First-principles data

formula & space group & system & functional & remark & result & experiment \\
\hline
trigonal Se & P3$_{1}$21 & +3% biaxial strain in the (0001) plane & r2SCAN+D3(BJ) & doubtful & a-axis lattice constant 4.454 angstrom & unstrained Se (hexagonal, P3121): a = 4.364, c = 4.959 Å (299 K, X-ray diffraction) \\
BaZrSe3 & Pnma & - & PET-OMAD-S (machine-learned potential) & - & mean atomic volume 27 Å³/atom & - \\
CaYScO$_{4}$ & I4mm & - & MACE-MPA-0 (machine-learned potential) & - & enthalpy of formation -3.3 eV per atom & - \\
Fe$_{7}$Co$_{4}$Pd$_{3}$ & P4/mmm & - & GGA-PBE & - & mean density of states in a window of roughly ±0.4 eV centred on E$_{F}$ 0.801 states/eV per atom; near-E$_{F}$ spin polarization -61.96 %; maximum site-projected spin moment 3.067 Bohr magnetons & - \\
CoPt$_{3}$GeSi$_{3}$ & Pm & -1% biaxial strain in the (010) plane & GGA-PBEsol & - & mean density of states in a window of roughly ±0.2 eV centred on E$_{F}$ 0.289 states/eV per atom & - \\
SnSi$_{2}$O$_{6}$ & C222 & at 12 GPa & SevenNet-0 (machine-learned potential) & - & mean atomic volume 12 Å³/atom & - \\
InB$_{2}$Sb$_{3}$ & Imm2 & - & GGA-PBEsol & doubtful: it includes the strain energy of another functional's geometry & enthalpy of formation 0.4 eV per atom & - \\
h-BN & P63/mmc & - & GFN1-xTB (tight binding) & - & Voigt–Reuss–Hill shear modulus 79.68 GPa; Young's modulus E in the Hill approximation 197.6 GPa; relative energy vs. the R3m polymorph -0.32 meV per atom & Young's modulus = 84 GPa (hexagonal, ceramic, hot-pressed, parallel direction); BN (cubic, F-43m): shear modulus = 409 GPa (isotropic average) \\
Mn4Fe3AgO12 & Im-3 & - & PBE+U & - & maximum site-projected spin moment 4.250 Bohr magnetons & - \\
ScAlN2 & P-6m2 & +4.5% shear strain between [1-100] and [0001] & DFT-LDA & - & energy difference ΔE with respect to the unstrained lattice 11.34 meV per atom; τ 7.080 GPa & - \\
TiSi$_{3}$O$_{8}$ & P$\bar{4}$m2 & +2% uniaxial strain along [001], other dimensions held & PBEsol+D3(BJ)-ATM & doubtful & hole effective mass (harmonic mean over directions) 1.545 m_e & - \\
Sr$_{2}$TiNbO$_{6}$ & P4/mmm & - & GGA-PBE & - & mean density of states in a window of roughly ±0.2 eV centred on E$_{F}$ 0.198 states/eV per atom & - \\
rhombohedral TiBiFe2O6 & R3 & - & PET-OMat-S (machine-learned potential) & - & lowest optical-branch frequency at the BZ center (negative for an imaginary mode) 107.6 cm-1 & - \\
ordered AlSb$_{0.75}$P$_{0.25}$ & P$\bar{4}$3m & +1% uniaxial strain along [111] & MACE-MPA-0 (machine-learned potential) & - & energy difference ΔE with respect to the unstrained lattice 0.775 meV per atom; applied uniaxial stress (σ > 0 for tension) 0.911 GPa & - \\
ferroelectric NaNO$_{2}$ & - & +1.6% uniaxial strain along [010], other dimensions held & GGA-PBEsol & without LO-TO splitting & highest Γ-point phonon frequency 1334 cm-1 & unstrained NaNO2 (ferroelectric, Imm2): highest zone-centre phonon = 1320 cm⁻¹ (298 K, nu1 internal mode, A1; only TO frequencies listed) \\
ordered Sn$_{0.2}$Si$_{0.8}$C & P3m1 & +0.8% biaxial strain in the (0001) plane & PBE0@PBE & - & calculated minimum direct band gap 3.908 eV & - \\
Ba$_{3}$Fe$_{2}$O$_{5}$ & Immm & - & PBE+U & - & enthalpy of formation -2.4 eV per atom & - \\
PtPdIn$_{2}$ & C2/m & - & PET-OMAD-S (machine-learned potential) & - & lowest optical-branch frequency at the BZ center (negative for an imaginary mode) 75.40 cm-1 & - \\
ordered W$_{0.5}$Mo$_{0.5}$S$_{2}$ & R3m & -1.5% uniaxial strain along [1-100] & PBE+D3(BJ) & - & energy difference ΔE with respect to the unstrained lattice 2.942 meV per atom; applied uniaxial stress (σ > 0 for tension) -3.537 GPa & - \\
Ga4Sb2AsP & P-42m & - & GGA-PBE & without LO-TO splitting & highest Γ-point phonon frequency 292 cm-1 & - \\
Sn$_{3}$Ge$_{4}$Si$_{5}$ & P3m1 & -0.5% biaxial strain in the (0001) plane & HSE & - & calculated VBM–CBM gap 0.0 eV & - \\
cubic WO$_{3}$ & - & - & PBE+rVV10L & - & lowest optical-branch frequency at the BZ center (negative for an imaginary mode) -266.5 cm-1 & - \\
Ta2Nb3C5 & Amm2 & - & PET-OMAD-S (machine-learned potential) & - & mean atomic volume 11 Å³/atom & - \\
CoZr$_{3}$Ni$_{2}$Si$_{3}$ & P3m1 & - & optB88-vdW & - & mean density of states in a window of roughly ±0.2 eV centred on E$_{F}$ 0.561 states/eV per atom & - \\
orthorhombic NaOH & - & +4.5% biaxial strain in the (001) plane, other dimensions held & PBEsol+D3(BJ) & - & electron effective mass m* 0.49 m_e & - \\
ordered Ge$_{0.5}$Si$_{2.5}$N$_{4}$ & F$\bar{4}$3m & - & MACE-MPA-0 (machine-learned potential) & - & mean atomic volume 9 Å³/atom & - \\
Ba$_{3}$WO$_{6}$ & R$\bar{3}$ & +1.6% biaxial strain in the (0001) plane & r²SCAN & - & relative change in the (0001) interplanar spacing -2.002 % & - \\
C15 TaV$_{2}$ & - & - & vdW-DF-cx & - & mean density of states in a window of roughly ±0.2 eV centred on E$_{F}$ 1.344 states/eV per atom & - \\
Al$_{2}$ScInN$_{4}$ & P2/m & - & r²SCAN & doubtful & electron effective mass m* 0.59 m_e & - \\
ZrSe$_{2}$ & P4$_{2}$/nmc & - & PET-OMat-S (machine-learned potential) & doubtful: it includes the strain energy of another functional's geometry & enthalpy of formation -1.1 eV per atom & - \\
rutile TiO2 & P42/mnm & - & GGA-PBEsol & - & mean atomic volume 10 Å³/atom & volume = 10.39 Å³/atom (diffraction) \\
GeSiS$_{2}$Se$_{2}$ & C2 & +0.5% uniaxial strain along [001] & GW (G0W0@PBEsol) & - & calculated minimum direct band gap 2.946 eV & - \\